Simulation summary

| Compound | Symmetry | Case | Functional | Remark | Computed band gap [eV] | observed |
|---|---|---|---|---|---|---|
| Cs2Na2Tl2BiSb | Pm, monoclinic | - | HSEsol | - | 0.60 | - |
| barium nitride (Ba2N) | R-3m, rhombohedral | - | LDA | - | 0.00 | band gap 0 eV (metallic, no gap) |
| rutile VO2(100) slab | - | 9.1 Å thick film | r²SCAN | - | 0.00 | bulk VO2 (phase not stated): band gap 0.6 eV (insulating phase) |
| cesium calcium zinc sulfide (Cs2CaZn2S4) | C2/m, monoclinic | - | PBE0 | - | 4.29 | - |
| intermetallic Ti2V3Cu | R-3m, rhombohedral | - | SG4 | - | 0.00 | - |
| tin carbide (SnC) | P2/m, monoclinic | - | HSE06 | doubtful | 0.21 | - |
| calcium scandium gold telluride (CaScAuTe3) | P2_1/m, monoclinic | (110) slab, 10.9 Å thick film | HISS | - | 1.61 | - |
| LuWO4 | C2/c | - | HSE06 | - | 0.00 | - |
| intermetallic NiCuAl(010) slab | Cmcm, orthorhombic | 5.9 Å thick film | HSEsol | - | 0.00 | - |
| palladium zinc fluoride (PdZnF6) | R-3, rhombohedral | - | HSE06 | - | 3.93 | - |
| Mg2ZnN2 | I4/mmm | - | HISS | - | 1.72 | - |
| InGaTe3 | P21/c | (001) surface, 11.0 Å film | HSE06 | - | 1.51 | - |
| BeZn3TeS3 | R3m, rhombohedral | - | r²SCAN | - | 2.00 | - |
| intermetallic ZnInGa | P-1, triclinic | - | r²SCAN | - | 0.00 | - |
| CsNaPo(100) slab | P4/nmm, tetragonal | 10.7 Å thick film | PBEsol | - | 1.42 | - |
| ordered Nb3Te0.5S0.5 | Pm-3, cubic | - | HSE06 | - | 0.00 | - |
| Cs2NH5 | Cm, monoclinic | - | B3PW91 | - | 4.40 | - |
| Rb2SbF5 | Cmcm, orthorhombic | - | PBEsol | - | 4.70 | - |
| BiF3 | P-3c1 | (0001) surface, 7.2 Å film | HSE06 | - | 6.17 | - |
| ZrP2O6F2 | P-3m1, trigonal | free-standing 2D crystal, number of layers: 3 | r2SCAN+D3(BJ)-ATM | - | 4.84 | - |
| intermetallic Ag4Cu(100) slab | P4/nmm, tetragonal | 7.1 Å thick film | HSE06 | - | 0.00 | - |
| Y2Mo2Ge2C(100) slab | C2/m, monoclinic | 4.6 Å thick film | r²SCAN | - | 0.00 | - |
| lanthanum tin germanide (La5Sn2Ge) | Pbam, orthorhombic | (010) slab, 12.7 Å thick film | PBEsol | - | 0.00 | - |
| Sb2TaVO8 | Cm | - | HSE06 | - | 2.20 | - |
| hafnium ruthenium germanide (Hf2RuGe2) | P4/mbm, tetragonal | (100) slab, 6.4 Å thick film | HSE06 | - | 0.00 | - |
| intermetallic Sc3CoCu2 | P4/mmm, tetragonal | - | HSE06 | - | 0.00 | - |
| intermetallic Sc6NiZn5(010) slab | Cmmm, orthorhombic | 13.9 Å thick film | r2SCAN+rVV10 | - | 0.00 | - |
| barium cadmium nitride (BaCd2N2) | P-3m1, trigonal | - | N12 | - | 0.00 | - |
| zirconium niobium carbide (Zr4NbC4) | - | (001)-cut slab, ca. 9 Å thick, in the ordered crystal's own setting | HSE06 | - | 0.00 | - |
| YTaN2O(100) slab | Pnma, orthorhombic | 8.5 Å thick film | r2SCAN+D3(BJ)-ATM | - | 1.81 | bulk YTaN2O (alloy, Pnma): band gap 2.1 eV (diffuse reflectance) |
| perovskite InCrO3(001) slab | - | 7.7 Å thick film | LDA+U | not the ground state | 0.82 | - |
| Rh3Sn | Pm-3m | (111) surface, 4.5 Å film | rev-vdW-DF2 | - | 0.00 | - |